According to r2SCAN+rVV10, trigonal HfSe2 (space group P-3m1) (1T polytype) (remark: on a k-mesh that may miss the band edges) has a calculated E_g of 0.78 eV. Experimentally, HfSe2 (CdI2-type layered hexagonal, P-3m1) has a band gap of 1.22 eV (single crystal, 300 K, optical absorption).